Relaxed structures from a DFT study of Pd on Te's site in TeO2 (P41212)

They can include metastable forms and reference structures, such as a clean host or a free molecule. Learned potentials proposed many of the starting structures, and made any amorphous part.

A periodic cell (O64PdTe31), relaxed in r2SCAN with forces of up to 0.14 eV/Å left:
96
Lattice="0 9.6885 -7.7035 9.6885 0 -7.7035 -9.6885 0 -7.7035" pbc="T T T"
O -1.317 9.05 -20.8
O 1.07 7.962 -19.859
Te -0.193 9.563 -19.369
O -1.751 6.003 -18.76
O 4.106 8.436 -17.871
O -0.731 8.455 -17.94
Te -2.276 7.126 -17.345
Te 2.551 7.112 -17.348
O -3.546 5.508 -16.829
O 1.285 5.489 -16.806
O -1.109 6.634 -15.951
O 3.703 6.594 -15.951
Te -4.697 4.989 -15.435
Te 0.125 4.986 -15.414
O -8.11 8.437 -15.089
O 6.568 8.466 -14.961
O 1.669 3.603 -14.949
O -3.094 3.655 -14.922
O 1.693 8.511 -14.851
O -3.053 8.593 -14.82
O 0.69 1.115 -14.012
O -4.171 6.109 -14.024
O 0.675 6.066 -13.967
O 5.499 6.103 -13.99
Te 2.183 2.441 -13.554
Te -7.52 7.452 -13.592
Te -2.571 2.564 -13.482
Te 7.129 7.416 -13.492
Te -2.577 7.418 -13.424
Te 2.25 7.404 -13.434
O 3.524 4.124 -12.973
O -6.16 4.172 -12.983
O -6.187 9.049 -13.028
O 3.535 9.021 -12.967
O -1.371 4.238 -12.924
O -1.283 8.913 -12.729
O 1.015 2.989 -12.164
O -3.752 3.08 -12.109
O -3.785 7.899 -12.066
O 5.987 7.978 -12.096
O 5.996 3.062 -12.048
O 1.153 7.905 -11.973
Te -5.01 4.712 -11.595
Te -0.134 4.672 -11.575
Te 4.658 4.667 -11.592
Te -5.048 9.533 -11.603
Te 4.687 9.549 -11.572
Te 9.534 4.69 -11.548
Te -0.092 9.574 -11.418
O -6.593 1.205 -11.058
O -1.789 1.181 -11.112
O 3.063 1.158 -11.072
O -6.621 6.004 -11.079
O 3.082 5.979 -11.05
O -1.574 6.15 -10.97
O 4.145 8.434 -10.161
O -5.489 3.618 -10.141
O -0.712 3.59 -10.149
O 4.145 3.562 -10.141
O 9.009 3.579 -10.115
O -0.564 8.64 -9.783
Te -2.297 2.272 -9.658
Te 7.441 2.235 -9.597
Te -7.132 2.313 -9.621
Te 2.564 2.27 -9.639
Te 2.547 7.118 -9.642
Te -2.262 7.138 -9.525
O 6.101 0.645 -9.16
O 1.284 0.639 -9.108
O -3.569 0.658 -9.131
O 1.238 5.515 -9.108
O -3.533 5.558 -9.108
O -1.152 1.738 -8.265
O 8.567 1.63 -8.214
O -6.009 1.733 -8.218
O 3.696 1.738 -8.229
O 3.698 6.579 -8.25
O -1.17 6.582 -8.102
Pd -9.508 0.136 -7.899
Te -4.692 0.145 -7.708
Te 0.135 0.139 -7.711
Te 4.98 0.13 -7.734
Te 0.133 4.943 -7.699
Te -4.694 4.995 -7.71
O -3.096 3.69 -7.186
O 1.733 3.655 -7.216
O 5.55 1.217 -6.311
O -4.198 1.295 -6.306
O 0.641 1.271 -6.295
O 0.673 6.024 -6.249
Te -2.576 2.557 -5.768
Te 2.26 2.55 -5.776
O -1.285 4.15 -5.251
O 1.131 3.082 -4.366
O -1.702 1.172 -3.343
O 1.344 0.665 -1.635

A periodic cell (O32PdTe15, charge -4), relaxed in r2SCAN with forces of up to 0.10 eV/Å left:
48
Lattice="-9.6885 0 0 0 -9.6885 0 -4.8443 -4.8443 7.7035" pbc="T T T"
Te -4.584 -4.629 0.036
Pd -0.464 -0.566 0.252
O -3.001 -6.021 0.413
O -8.058 -1.321 0.435
O -2.917 -0.898 0.415
O -8.094 -6.198 0.542
O -4.183 -8.339 1.321
O -3.802 -3.538 1.284
O -8.986 -3.741 1.406
O -9.038 -8.502 1.835
Te -2.462 -7.168 1.816
Te -2.065 -1.908 1.776
Te -7.475 -2.308 1.885
Te -7.589 -7.386 1.99
O -5.942 -5.382 2.287
O -6.146 -10.355 2.401
O -10.771 -5.631 2.386
O -11.226 -10.076 2.896
O -3.7 -11.397 3.092
O -8.718 -11.466 3.201
O -3.527 -6.556 3.227
O -8.346 -6.474 3.515
Te -4.837 -9.936 3.705
Te -4.885 -4.942 3.742
Te -9.765 -4.918 3.828
Te -9.728 -9.73 4.062
O -11.292 -3.546 4.148
O -6.629 -8.59 4.312
O -6.55 -3.773 4.408
O -11.215 -8.329 4.578
O -5.389 -6.265 5.004
O -5.345 -10.997 5.183
O -10.387 -5.879 5.339
O -10.234 -10.887 5.405
Te -12.169 -12.503 5.698
Te -6.988 -7.36 5.67
Te -7.055 -12.267 5.789
Te -11.965 -7.299 5.947
O -13.273 -4.268 5.895
O -8.421 -8.901 6.237
O -8.528 -4.022 6.201
O -13.059 -9.048 6.389
O -5.886 -8.069 7.031
O -10.989 -12.988 7.15
O -6.073 -12.837 7.227
O -10.778 -7.771 7.331
Te -9.574 -14.35 7.636
Te -14.321 -9.679 7.653

A periodic cell (O64PdTe31, charge -4), relaxed in r2SCAN:
96
Lattice="0 9.6885 -7.7035 9.6885 0 -7.7035 -9.6885 0 -7.7035" pbc="T T T"
O -1.534 9.271 -20.26
O 0.962 7.994 -19.862
Te 4.632 9.575 -19.299
O -1.616 6.059 -18.684
O 4.069 8.463 -17.893
O -0.637 8.505 -17.733
Te 2.51 7.09 -17.313
Te -2.165 7.234 -17.306
O -3.496 5.583 -16.772
O 1.293 5.468 -16.711
O -5.945 6.687 -15.96
O 3.693 6.638 -15.926
O -1.098 6.699 -15.854
Te 4.999 5.024 -15.392
Te -4.665 5.09 -15.396
Te 0.099 4.964 -15.329
Pd 9.051 9.028 -15.16
O -8.135 8.424 -14.972
O 1.718 8.515 -14.881
O -3.019 8.622 -14.909
O 6.574 8.72 -14.923
O 1.43 3.486 -14.804
O -3.068 3.812 -14.801
O 5.674 6.155 -14.112
O -4.217 6.228 -13.996
O 0.73 6.056 -13.929
Te 7.458 7.708 -13.571
Te -2.521 2.576 -13.497
Te -7.534 7.441 -13.547
Te 2.335 7.427 -13.462
Te -2.499 7.545 -13.452
O 0.527 1.204 -13.353
Te 1.995 2.372 -13.365
O 3.646 4.307 -13.058
O 3.638 9.045 -13.06
O -6.231 9.087 -12.985
O -6.093 4.129 -12.924
O -1.142 4.131 -12.928
O -1.29 9.023 -12.909
O 5.994 7.967 -12.19
O 5.956 3.097 -12.082
O -3.74 8.052 -12.091
O -3.623 3.14 -12.049
O 1.266 7.973 -12.039
O 1.297 3.337 -11.85
Te 4.829 9.51 -11.658
Te 4.708 4.784 -11.636
Te -0.038 0.01 -11.484
Te -4.954 4.676 -11.49
Te 9.556 4.68 -11.5
Te -0.115 4.804 -11.503
Te -0.092 9.635 -11.398
O -6.497 1.26 -11.223
O -1.852 6.029 -11.115
O 3.01 1.238 -11.026
O -6.652 5.991 -11.019
O 3.111 6.064 -11.034
O -1.6 1.374 -10.917
O 4.144 3.644 -10.207
O -0.643 8.305 -10.203
O 4.168 8.493 -10.202
O -5.47 3.609 -10.093
O 9.047 3.574 -10.065
O -0.667 3.765 -10.02
Te -7.361 2.022 -9.721
Te 2.585 2.428 -9.629
Te -2.284 7.118 -9.637
Te 2.558 7.2 -9.623
Te 7.388 2.29 -9.512
Te -2.279 2.414 -9.538
O 6 0.704 -9.204
O -3.599 5.53 -9.172
O -3.599 0.79 -9.121
O 1.303 0.772 -9.007
O 1.352 5.528 -9.034
O -6.226 1.446 -8.284
O -1.165 6.429 -8.294
O 3.742 1.876 -8.241
O -1.165 1.833 -8.127
O 8.326 1.736 -8.041
Te -4.74 0.147 -7.758
Te 4.932 0.222 -7.73
Te 0.182 4.909 -7.688
Te 0.154 0.195 -7.647
O -3.062 3.669 -7.192
O 1.795 3.699 -7.125
O -4.262 1.312 -6.349
O 5.497 1.372 -6.337
O 0.69 1.3 -6.237
O 0.61 6.026 -6.23
Te -2.603 2.539 -5.761
Te 2.362 2.558 -5.712
O -1.28 4.103 -5.173
O 1.185 3.058 -4.321
O -1.701 1.14 -3.21
O 1.093 0.583 -1.924

A periodic cell (O32PdTe15, charge -4), relaxed in r2SCAN with forces of up to 0.31 eV/Å left:
48
Lattice="-9.6885 0 0 0 -9.6885 0 -4.8443 -4.8443 7.7035" pbc="T T T"
Te -9.491 -4.846 0.009
Te -4.617 -4.616 0.001
Pd -0.708 -0.705 0.01
O -2.98 -5.988 0.399
O -8.107 -1.314 0.445
O -8.112 -6.211 0.564
O -3.175 -0.986 0.556
O -4.24 -8.276 1.311
O -3.937 -3.565 1.382
O -8.954 -3.752 1.455
Te -2.487 -7.168 1.79
O -9.078 -8.497 1.867
Te -7.505 -2.285 1.889
Te -2.358 -2.027 1.908
Te -7.632 -7.382 2.021
O -6.013 -5.431 2.318
O -10.761 -5.625 2.376
O -6.164 -10.29 2.458
O -11.186 -10.126 2.762
O -8.713 -11.455 3.243
O -3.532 -6.495 3.184
O -3.734 -11.422 3.251
O -8.369 -6.479 3.56
Te -4.895 -4.935 3.715
Te -4.984 -9.831 3.851
Te -9.786 -4.942 3.851
Te -9.777 -9.74 3.993
O -11.319 -3.521 4.144
O -6.577 -8.575 4.451
O -11.333 -8.374 4.524
O -6.61 -3.866 4.461
O -5.282 -6.336 4.954
O -5.446 -11.006 5.247
O -10.47 -5.913 5.328
O -10.271 -10.857 5.391
Te -12.224 -12.473 5.682
Te -7.13 -12.347 5.816
Te -6.874 -7.206 5.796
O -13.34 -4.229 5.837
Te -12.012 -7.329 5.915
O -8.596 -4.109 6.249
O -8.41 -8.784 6.321
O -13.119 -9.084 6.392
O -11.054 -12.955 7.139
O -5.833 -8.021 7.148
O -6.157 -12.948 7.26
O -10.832 -7.82 7.307
Te -9.692 -14.337 7.694

A periodic cell (O64PdTe31, charge -4), relaxed in r2SCAN:
96
Lattice="0 9.6885 -7.7035 9.6885 0 -7.7035 -9.6885 0 -7.7035" pbc="T T T"
O -1.461 9.195 -20.485
O 1.008 7.975 -19.9
Te -0.062 9.646 -19.307
Te 4.634 9.56 -19.313
O -1.627 5.986 -18.69
O 4.075 8.428 -17.918
O -0.68 8.451 -17.846
Te 2.521 7.083 -17.328
Te -2.169 7.201 -17.335
O -3.486 5.52 -16.793
O 1.293 5.446 -16.742
O -5.911 6.654 -15.978
O 3.679 6.631 -15.916
O -1.083 6.687 -15.886
Te -4.64 5.049 -15.407
Pd 8.824 8.824 -15.401
Te 0.113 4.953 -15.348
O -8.091 8.345 -15.044
O 1.768 8.508 -14.923
O -3 8.602 -14.926
O 1.438 3.477 -14.833
O -3.038 3.775 -14.835
O 6.391 8.646 -14.803
O 0.755 6.064 -13.963
O 5.641 6.126 -14.026
O -4.17 6.2 -14.019
Te -7.504 7.404 -13.591
Te -2.527 2.557 -13.5
Te 2.363 7.403 -13.511
Te -2.488 7.517 -13.476
Te 7.252 7.558 -13.511
O 0.549 1.156 -13.428
Te 1.996 2.348 -13.394
O 3.639 4.295 -13.055
O 3.69 9.023 -13.054
O -1.242 9.005 -12.961
O -6.205 9.067 -13.014
O -6.07 4.127 -12.898
O -1.169 4.141 -12.94
O -3.623 3.136 -12.061
O 5.961 3.062 -12.095
O 6.019 7.896 -12.056
O 1.298 7.998 -12.108
O -3.707 8.057 -12.124
O 1.274 3.281 -11.89
Te 4.703 4.766 -11.636
Te 4.8 9.539 -11.61
Te -4.922 4.702 -11.476
Te -0.146 4.797 -11.502
Te -0.043 9.624 -11.502
O -6.403 1.277 -11.221
O 3.022 1.214 -11.059
O -1.79 6.023 -11.058
O -1.683 1.303 -10.999
O -6.624 5.964 -11.016
O 3.138 6.067 -11.05
O -0.497 8.234 -10.317
O 4.128 3.62 -10.212
O 4.142 8.521 -10.169
O 9.068 3.488 -10.093
O -5.395 3.641 -10.055
O -0.664 3.695 -10.053
Te -7.338 1.996 -9.717
Te 2.564 2.41 -9.674
Te -2.282 2.364 -9.595
Te -2.132 7.243 -9.598
Te 2.558 7.162 -9.61
Te 7.405 2.188 -9.519
O 5.99 0.64 -9.172
O 1.297 0.724 -9.085
O -3.619 0.755 -9.145
O 1.404 5.465 -9.052
O -3.559 5.633 -9.089
O -6.209 1.436 -8.277
O 3.712 1.873 -8.27
O -1.042 6.384 -8.308
O -1.174 1.77 -8.185
O 8.349 1.606 -8.065
Te -4.733 0.11 -7.763
Te 0.172 0.169 -7.702
Te 4.871 0.222 -7.712
Te 0.224 4.867 -7.696
Te -4.663 5.023 -7.704
O -3.056 3.672 -7.196
O 1.874 3.705 -7.138
O -4.241 1.288 -6.367
O 5.466 1.4 -6.352
O 0.726 1.292 -6.318
O 0.641 5.984 -6.233
Te -2.605 2.518 -5.78
Te 2.411 2.561 -5.731
O -1.263 4.074 -5.189
O 1.212 3.02 -4.348
Te -0.127 4.634 -3.798
O -1.71 1.015 -3.211
O 1.161 0.546 -1.981

A periodic cell (O32PdTe15, charge +1, atomic moments summing to 0.9 μB), relaxed in r2SCAN with forces of up to 0.31 eV/Å left:
48
Lattice="-9.6885 0 0 0 -9.6885 0 -4.8443 -4.8443 7.7035" pbc="T T T"
Te -4.696 -9.53 0.006
Te -9.529 -4.722 0.005
Te -4.702 -4.67 0.008
O -8.039 -1.192 0.273
O -3.123 -5.982 0.544
O -3.162 -1.213 0.464
O -7.949 -6.03 0.565
O -8.915 -8.61 1.426
O -4.163 -8.403 1.42
O -8.967 -3.599 1.412
O -4.194 -3.573 1.446
Te -7.48 -2.186 1.8
Te -2.578 -2.282 1.914
Te -7.454 -7.175 1.973
Te -2.578 -7.089 1.972
O -10.993 -10.295 2.294
O -6.161 -10.272 2.445
O -10.96 -5.48 2.418
O -6.134 -5.696 2.714
O -8.603 -11.382 3.226
O -8.662 -6.72 3.333
O -3.673 -11.425 3.355
O -3.653 -6.556 3.446
Te -9.853 -9.772 3.7
Te -9.819 -5.004 3.836
Te -4.995 -9.811 3.852
Te -4.968 -4.968 4.032
O -11.435 -8.516 4.309
O -11.37 -3.623 4.287
O -6.488 -8.389 4.418
O -6.535 -3.672 4.389
O -10.36 -10.891 5.173
O -5.529 -10.919 5.28
O -10.397 -6.062 5.276
Te -11.886 -12.178 5.688
O -5.392 -5.894 5.665
Te -7.064 -12.288 5.849
Te -11.97 -7.417 5.755
Te -7.138 -7.405 5.882
O -13.396 -3.993 5.972
O -13.251 -9.036 6.291
O -8.395 -8.966 6.302
O -8.413 -4.149 6.293
O -10.882 -12.81 7.142
O -10.825 -7.951 7.16
O -5.964 -12.878 7.264
O -6.029 -7.988 7.285
Pd -14.322 -14.37 7.521

A periodic cell (O32PdTe15, charge +3, atomic moments summing to 0.9 μB), relaxed in r2SCAN with forces of up to 0.31 eV/Å left:
48
Lattice="-9.6885 0 0 0 -9.6885 0 -4.8443 -4.8443 7.7035" pbc="T T T"
Te -9.497 -4.678 0.013
Te -4.691 -4.686 -0.001
O -8.04 -6.138 0.512
O -3.091 -5.869 0.522
O -2.892 -1.03 0.554
O -8.111 -1.069 0.668
Pd -9.863 -9.839 0.784
O -4.206 -8.303 1.335
O -4.244 -3.446 1.4
O -8.883 -3.604 1.459
Te -7.392 -7.171 1.937
Te -2.594 -7.089 1.863
Te -2.62 -2.377 1.862
Te -7.299 -2.299 1.854
O -9.237 -8.46 1.997
O -6.019 -10.358 2.317
O -10.9 -5.561 2.388
O -6.049 -5.626 2.37
O -10.571 -10.529 2.516
O -3.534 -11.338 3.329
O -3.635 -6.603 3.349
O -8.471 -6.602 3.387
O -8.182 -11.529 3.546
Te -4.957 -9.796 3.769
Te -4.969 -5.067 3.817
Te -9.831 -5.035 3.833
Te -9.751 -9.553 3.954
O -6.627 -3.791 4.213
O -11.413 -8.573 4.313
O -11.487 -3.75 4.341
O -6.578 -8.568 4.375
O -5.565 -11.052 5.058
O -10.323 -10.964 5.246
O -10.382 -6.178 5.227
Te -7.289 -12.102 5.276
O -5.433 -6.167 5.257
Te -11.823 -12.127 5.639
Te -11.99 -7.406 5.76
Te -7.023 -7.368 5.776
O -8.381 -4.071 6.215
O -13.222 -9.058 6.261
O -8.44 -8.95 6.308
O -4.766 -13.635 6.798
O -10.962 -12.932 7.108
O -5.808 -12.909 7.081
O -10.896 -7.912 7.192
O -5.931 -7.892 7.238
Te -9.474 -14.337 7.627

A periodic cell (O32PdTe15, charge +3, atomic moments summing to 0.9 μB), relaxed in r2SCAN with forces of up to 0.17 eV/Å left:
48
Lattice="-9.6885 0 0 0 -9.6885 0 -4.8443 -4.8443 7.7035" pbc="T T T"
Te -4.646 -4.718 0.191
O -8.121 -1.231 0.281
O -7.988 -6.216 0.496
O -3.033 -6.022 0.487
O -3.274 -1.349 0.537
O -4.094 -8.406 1.387
O -8.822 -3.684 1.446
O -9.011 -8.683 1.587
Te -7.464 -2.171 1.847
Te -7.509 -7.37 1.905
Te -2.532 -7.118 1.933
O -4.205 -3.894 1.922
Te -2.533 -2.155 2.069
O -11.083 -10.231 2.4
O -6.221 -10.204 2.487
O -10.979 -5.49 2.474
O -6.16 -5.667 2.607
O -8.682 -11.407 3.209
O -8.635 -6.724 3.334
O -3.696 -6.525 3.342
O -3.722 -11.305 3.413
Te -9.787 -9.72 3.668
Te -9.7 -5.156 3.8
Te -4.894 -5.011 3.776
Te -5.027 -9.708 3.854
O -6.192 -3.521 4.17
O -11.351 -8.481 4.361
O -11.79 -3.59 4.395
O -6.566 -8.394 4.502
O -3.28 -4.283 4.863
O -10.362 -10.936 5.169
O -5.489 -10.808 5.344
O -10.324 -6.053 5.322
O -5.216 -5.715 5.512
Te -6.871 -12.288 5.72
Te -11.908 -11.823 5.858
Te -11.877 -7.44 5.853
Te -7.072 -7.375 5.992
O -13.099 -9.115 6.333
O -8.21 -4.191 6.313
O -8.282 -8.851 6.614
O -5.719 -12.866 7.111
O -10.923 -12.788 7.095
O -10.748 -7.945 7.307
O -5.775 -7.85 7.264
Pd -14.239 -14.383 7.495
Te -9.444 -14.358 7.651
Te -14.342 -9.536 7.702

A periodic cell (O32PdTe15, charge +3, atomic moments summing to 0.8 μB), relaxed in r2SCAN with forces of up to 0.60 eV/Å left:
48
Lattice="-9.6885 0 0 0 -9.6885 0 -4.8443 -4.8443 7.7035" pbc="T T T"
Te -4.789 -4.511 0.046
O -8.152 -6.213 0.54
O -3.184 -5.697 0.542
O -2.511 -0.912 0.633
O -8.37 -0.941 0.811
Pd -10.235 -9.817 0.972
O -4.206 -8.236 1.221
O -4.242 -3.183 1.302
O -8.955 -3.594 1.418
Te -2.605 -7.007 1.756
Te -7.441 -2.211 1.843
Te -2.541 -2.345 1.948
Te -7.527 -7.241 1.977
O -9.334 -8.492 2.116
O -6.089 -10.289 2.276
O -6.089 -5.691 2.336
O -10.935 -5.553 2.389
O -10.624 -10.626 2.75
O -3.568 -11.241 3.303
O -3.611 -6.673 3.294
O -8.502 -6.565 3.468
O -8.207 -11.537 3.688
Te -5.016 -9.754 3.725
Te -4.994 -5.126 3.751
Te -9.851 -5.009 3.829
Te -9.726 -9.568 4.095
O -6.601 -3.847 4.224
O -11.484 -3.595 4.299
O -6.708 -8.6 4.365
O -11.375 -8.534 4.382
O -5.567 -11.044 5.014
O -5.435 -6.288 5.151
Te -7.221 -12.154 5.296
O -10.493 -6.051 5.262
O -10.33 -10.918 5.46
Te -11.87 -12.077 5.674
Te -12.09 -7.362 5.742
Te -7.055 -7.349 5.745
O -8.512 -4.03 6.088
O -13.235 -9.079 6.256
O -8.63 -8.838 6.261
O -4.121 -4.181 6.31
O -5.215 -13.672 6.968
O -11.062 -13.048 7.118
O -6.009 -8.003 7.17
O -11.064 -7.734 7.268
Te -9.559 -14.261 7.548
Te -14.394 -9.533 7.682

A periodic cell (O32PdTe15, charge +1, atomic moments summing to 0.9 μB), relaxed in r2SCAN with forces of up to 0.31 eV/Å left:
48
Lattice="-9.6885 0 0 0 -9.6885 0 -4.8443 -4.8443 7.7035" pbc="T T T"
Te -4.661 -9.582 0.002
Te -9.512 -4.757 0
Te -4.691 -4.707 0.011
O -8.041 -1.257 0.263
O -7.942 -6.103 0.542
O -3.124 -6.043 0.537
O -3.132 -1.279 0.465
O -8.902 -8.671 1.394
O -4.119 -8.478 1.43
O -8.931 -3.668 1.423
O -4.187 -3.635 1.466
Te -7.472 -2.217 1.811
Te -2.575 -2.322 1.947
Te -7.47 -7.234 1.967
Te -2.572 -7.13 1.974
O -11.036 -10.345 2.372
O -10.995 -5.488 2.44
O -6.19 -10.28 2.452
O -6.157 -5.731 2.717
O -8.617 -11.434 3.229
O -3.724 -11.477 3.347
O -8.698 -6.768 3.306
O -3.675 -6.616 3.434
Te -9.851 -9.811 3.729
Te -4.993 -9.839 3.843
Te -9.813 -5.035 3.831
Te -4.964 -5.006 3.999
O -11.413 -8.542 4.329
O -11.329 -3.605 4.298
O -6.469 -8.397 4.427
O -6.515 -3.674 4.358
O -10.311 -10.901 5.234
O -5.54 -10.924 5.285
O -10.393 -6.08 5.281
Te -11.852 -12.198 5.727
O -5.376 -5.886 5.67
Te -7.044 -12.317 5.837
Te -11.956 -7.447 5.771
Te -7.12 -7.434 5.904
O -13.306 -4.044 5.971
O -13.219 -9.079 6.297
O -8.363 -8.994 6.322
O -8.37 -4.208 6.296
O -5.91 -12.901 7.224
O -10.833 -12.847 7.165
O -10.797 -7.974 7.167
O -5.98 -8.012 7.285
Pd -14.291 -4.721 7.475

A periodic cell (O32PdTe15, atomic moments summing to 1.8 μB), relaxed in r2SCAN with forces of up to 0.28 eV/Å left:
48
Lattice="-9.6885 0 0 0 -9.6885 0 -4.8443 -4.8443 7.7035" pbc="T T T"
Te -4.676 -9.583 0.013
Pd -9.163 -9.191 0.003
Te -4.7 -4.732 0.004
O -7.865 -1.028 0.421
O -3.066 -6.013 0.504
O -3.158 -1.209 0.537
O -8.062 -6.12 0.637
O -4.175 -8.392 1.398
O -4.173 -3.634 1.434
O -8.994 -3.523 1.351
O -9.145 -8.599 1.788
Te -7.43 -2.193 1.836
Te -2.531 -7.159 1.903
Te -2.561 -2.311 1.938
Te -7.392 -7.146 2.056
O -6.073 -10.359 2.427
O -10.833 -5.589 2.403
O -11.088 -10.379 2.488
O -6.104 -5.625 2.473
O -8.563 -11.388 3.266
O -3.596 -6.579 3.337
O -3.71 -11.511 3.364
O -8.47 -6.61 3.505
Te -9.863 -9.845 3.793
Te -4.971 -9.852 3.858
Te -4.967 -5.062 3.916
Te -9.799 -4.992 3.856
O -11.421 -3.677 4.205
O -6.639 -8.619 4.352
O -11.396 -8.489 4.37
O -6.514 -3.77 4.448
O -10.431 -10.994 5.227
O -5.494 -6.306 5.206
O -5.466 -10.974 5.279
O -10.392 -6.039 5.301
Te -11.955 -12.27 5.643
Te -7.124 -7.45 5.765
Te -11.968 -7.413 5.8
Te -7.006 -12.308 5.864
O -3.742 -4.339 5.916
O -8.454 -9.051 6.272
O -13.217 -9.05 6.304
O -8.346 -4.177 6.354
O -10.942 -12.946 7.069
O -6.031 -8.041 7.177
O -10.835 -7.95 7.207
O -5.852 -12.745 7.29
Te -14.395 -9.55 7.697

A periodic cell (O32PdTe15, charge +4), relaxed in HSE06 with forces of up to 0.19 eV/Å left:
48
Lattice="-9.6885 0 0 0 -9.6885 0 -4.8443 -4.8443 7.7035" pbc="T T T"
Te -9.482 -4.625 0.008
O -3.113 -5.913 0.329
O -2.859 -0.99 0.533
O -8.055 -6.093 0.583
O -8.242 -0.915 0.687
O -4.087 -3.526 1.047
Pd -9.874 -9.559 1.05
O -4.19 -8.298 1.317
O -8.976 -3.481 1.427
Te -2.611 -7.023 1.775
Te -2.598 -2.385 1.756
Te -7.486 -2.094 1.932
Te -7.25 -6.965 2.009
O -6.046 -10.33 2.319
O -10.847 -5.603 2.34
O -5.942 -5.482 2.259
O -10.685 -10.571 2.52
O -9.132 -8.732 2.641
O -3.652 -11.503 3.189
O -3.63 -6.487 3.248
O -8.247 -6.322 3.448
O -8.35 -11.216 3.605
Te -4.92 -9.863 3.738
Te -9.879 -5.026 3.834
Te -4.897 -4.947 3.754
Te -9.782 -9.898 4.077
O -6.427 -8.431 4.22
O -6.563 -3.699 4.25
O -11.291 -8.738 4.393
O -11.672 -3.976 4.428
O -5.527 -10.978 5.119
O -10.444 -11.237 5.242
O -10.302 -6.272 5.166
O -5.41 -6.068 5.167
Te -7.092 -12.225 5.59
Te -6.894 -7.261 5.598
Te -11.964 -12.359 5.714
O -8.819 -9.251 5.655
Te -11.894 -7.475 5.713
O -8.336 -4.101 6.249
O -13.158 -9.018 6.307
O -4.826 -13.645 7.063
O -11.001 -13.04 7.139
O -6.025 -8.011 7.069
O -5.773 -12.68 7.16
O -10.811 -7.937 7.166
Te -9.636 -9.59 7.523
Te -9.427 -14.377 7.656

A periodic cell (O32PdTe15, charge +3, net moment 1 μB), relaxed in HSE06 with forces of up to 0.17 eV/Å left:
48
Lattice="-9.6885 0 0 0 -9.6885 0 -4.8443 -4.8443 7.7035" pbc="T T T"
Te -9.492 -4.658 0.03
O -3.099 -5.94 0.329
O -2.865 -0.989 0.527
O -8.103 -6.114 0.641
O -8.217 -0.977 0.639
Pd -9.926 -9.633 0.902
O -4.055 -3.528 1.004
O -4.184 -8.312 1.333
O -8.994 -3.503 1.436
Te -2.594 -7.04 1.781
Te -2.568 -2.357 1.772
Te -7.493 -2.102 1.917
Te -7.322 -7.016 2.069
O -6.046 -10.308 2.301
O -5.956 -5.549 2.295
O -10.843 -5.598 2.361
O -10.712 -10.597 2.502
O -9.115 -8.682 2.676
O -3.675 -11.497 3.178
O -3.609 -6.507 3.256
O -8.24 -6.26 3.507
O -8.351 -11.204 3.581
Te -4.921 -9.861 3.722
Te -4.915 -4.974 3.764
Te -9.892 -5.005 3.858
Te -9.769 -9.869 4.001
O -6.441 -8.42 4.22
O -6.538 -3.726 4.296
O -11.307 -8.731 4.387
O -11.687 -3.937 4.443
O -5.523 -10.968 5.104
O -10.43 -11.195 5.221
O -10.337 -6.243 5.188
O -5.402 -6.1 5.187
Te -7.059 -12.236 5.627
O -8.819 -9.229 5.647
Te -6.91 -7.269 5.614
Te -11.947 -12.304 5.721
Te -11.916 -7.492 5.714
O -13.156 -9.053 6.335
O -8.34 -4.103 6.263
O -4.714 -13.548 6.988
O -10.973 -12.996 7.138
O -6.034 -8.031 7.071
O -5.757 -12.654 7.155
O -10.822 -7.947 7.159
Te -9.613 -9.584 7.487
Te -9.443 -14.371 7.663

A periodic cell (O32PdTe15, charge +2), relaxed in HSE06 with forces of up to 0.35 eV/Å left:
48
Lattice="-9.6885 0 0 0 -9.6885 0 -4.8443 -4.8443 7.7035" pbc="T T T"
Te -9.504 -4.667 0.007
O -8.016 -6.061 0.537
O -3.09 -5.924 0.518
O -3.017 -1.082 0.503
Pd -9.797 -9.638 0.625
O -8.164 -1.03 0.643
O -4.179 -8.339 1.352
O -8.953 -3.57 1.436
O -4.185 -3.502 1.404
Te -2.616 -2.336 1.834
O -9.181 -8.422 1.914
Te -7.386 -7.103 1.945
Te -2.573 -7.092 1.883
Te -7.414 -2.236 1.895
O -10.598 -10.426 2.336
O -6.029 -10.369 2.336
O -10.904 -5.571 2.405
O -6.016 -5.605 2.39
O -3.522 -11.319 3.301
O -3.618 -6.596 3.348
O -8.437 -6.536 3.389
O -8.265 -11.482 3.531
Te -4.994 -9.818 3.788
Te -9.845 -5.031 3.844
Te -9.738 -9.687 3.864
Te -4.972 -5.086 3.86
O -11.376 -8.599 4.297
O -6.609 -3.802 4.276
O -6.602 -8.607 4.361
O -11.527 -3.791 4.383
O -5.531 -11.07 5.092
O -10.375 -11.003 5.165
O -10.365 -6.182 5.223
O -5.473 -6.231 5.23
Te -7.153 -12.231 5.507
Te -11.853 -12.151 5.647
Te -11.936 -7.466 5.735
Te -7.062 -7.425 5.755
O -13.231 -9.044 6.27
O -8.428 -9.004 6.292
O -8.403 -4.09 6.253
O -4.603 -13.494 6.729
O -10.947 -12.884 7.106
O -5.775 -12.834 7.079
O -10.858 -7.965 7.165
O -5.983 -7.947 7.202
Te -9.504 -14.338 7.659
Te -9.516 -9.531 7.7
